We ran PBEsol on intermetallic Zr4RhCu [Cmmm] and found that its E_f is -0.36 eV per atom.
When TiVB2 (titanium vanadium boride) [Pmc2_1] (1 + 1 superlattice) is calculated with MS1 (remark: doubtful: it includes the strain energy of another functional's geometry), the E_f is -0.81 eV per atom.
When intermetallic Ca2LiCdGa6 [P-4m2] (1 + 1 superlattice) is calculated with rev-vdW-DF2 (remark: doubtful: it includes the strain energy of another functional's geometry), the E_f is -0.38 eV per atom.
We ran LDA on TaNbIr6 [P-6m2] (1 + 1 superlattice) (remark: doubtful: it includes the strain energy of another functional's geometry) and found that its E_f is -0.63 eV per atom.
We ran revTPSS on intermetallic TaNbV2Cr2 [Imm2] (1 + 1 superlattice) (remark: doubtful: it includes the strain energy of another functional's geometry) and found that its E_f is -0.12 eV per atom.
When a sheet of ferrous chloride is calculated with r2SCAN (remark: doubtful: it includes the strain energy of another functional's geometry), the E_f is -1.05 eV per atom.
When Ag2AlGaO4 (silver aluminum gallium oxide) [P-3m1] (1 + 1 superlattice) is calculated with r2SCAN, the E_f is -1.83 eV per atom.
When intermetallic ZrPdGa [P6_3/mmc] is calculated with LAK, the E_f is -0.68 eV per atom.
We ran HSE06 on barium digermanide [P-3m1] (remark: doubtful: it includes the strain energy of another functional's geometry) and found that its E_f is -0.55 eV per atom.
We ran WC on TlRbLi2Te2 (thallium rubidium lithium telluride) [P4mm] (remark: doubtful: it includes the strain energy of another functional's geometry) and found that its E_f is -0.84 eV per atom.
When silver indium selenide [Pmn2_1] is calculated with PET-OMat-S (machine-learned potential), the E_f is -0.37 eV per atom. Measurements on AgInSe2 (I-42d) find a formation enthalpy of -241.8 kJ/mol.
We ran HSE06 on CeAuGe (cerium gold germanide) [P6_3mc] (remark: doubtful: it includes the strain energy of another functional's geometry) and found that its E_f is -1.16 eV per atom.
We ran HSE06 on Tl2Ag2SeS [P2_1/m] (2 + 2 superlattice) and found that its E_f is -0.28 eV per atom.
When KZrO3 [C2/m] is calculated with HSE06, the E_f is -2.58 eV per atom.
We ran MACE-MPA-0 (machine-learned potential) on WB2 [R-3m] and found that its E_f is -0.36 eV per atom.
We ran SG4 on lautite (CuAsS) and found that its E_f is -0.14 eV per atom. When it is measured, the formation enthalpy is -64.3 kJ/mol (at 298 K, by electromotive force measurements).
We ran PET-OMat-S (machine-learned potential) on diiron boride [I4/mcm] and found that its E_f is -0.31 eV per atom. In the lab, it shows a formation enthalpy of -0.246 eV/atom (tetragonal).
We ran PBEsol on europium hydride chloride [P4/nmm] and found that its E_f is -1.60 eV per atom.
When Ba2MgCu3Sb4 (barium magnesium copper antimonide) [P-4m2] is calculated with LDA (remark: doubtful: it includes the strain energy of another functional's geometry), the E_f is -0.53 eV per atom.
We ran RPA@r2SCAN on Ni2C (nickel carbide) [P6_3/mmc] and found that its E_f is 0.35 eV per atom.
We ran r2SCAN on Ag2B (silver boride) [P6_3/mmc] and found that its E_f is 0.80 eV per atom.
When MoWBC2 [Imm2] (3 + 3 superlattice) is calculated with PET-MAD-S 1.6 (machine-learned potential), the E_f is 0.27 eV per atom.
When intermetallic W3Pb [Pm-3n] is calculated with r2SCAN, the E_f is 0.83 eV per atom.
When AgAlGaS3Br [Pm] (2 + 2 superlattice) is calculated with LDA (remark: doubtful: it includes the strain energy of another functional's geometry), the E_f is -0.84 eV per atom.
When intermetallic Hf2ZrScNb4 [Cmm2] (1 + 1 superlattice) is calculated with r2SCAN, the E_f is 0.11 eV per atom.
When intermetallic BaMg3Ag2 [P6/mmm] is calculated with HSE06 (remark: doubtful: it includes the strain energy of another functional's geometry), the E_f is -0.19 eV per atom.
We ran r2SCAN on MgMnW2O8 (magnesium manganese tungsten oxide) [P-1] (2 + 2 superlattice) (remark: not the ground state) and found that its E_f is -2.48 eV per atom.
When LuHBr2 [P63/mmc] is calculated with r2SCAN+D3(BJ), the E_f is -1.82 eV per atom.
We ran LDA on CsKCAs2 [C2/m] (2 + 2 superlattice) (remark: doubtful: it includes the strain energy of another functional's geometry) and found that its E_f is 0.12 eV per atom.
We ran PBEsol on Cs2BaSrSb2 (cesium barium strontium antimonide) [Pmma] (2 + 2 superlattice) and found that its E_f is -0.79 eV per atom.
When C15 NbCo2 [Fd-3m] is calculated with RPA@PBEsol (remark: doubtful: it includes the strain energy of another functional's geometry), the E_f is -0.10 eV per atom. Experimentally, NbCo2 (Fd-3m) has a formation enthalpy of -13.7 kcal/mol (298 K).
We ran PET-OMat-S (machine-learned potential) on Ba2CPNIBr [Cm] (1 + 1 superlattice) and found that its E_f is -1.24 eV per atom.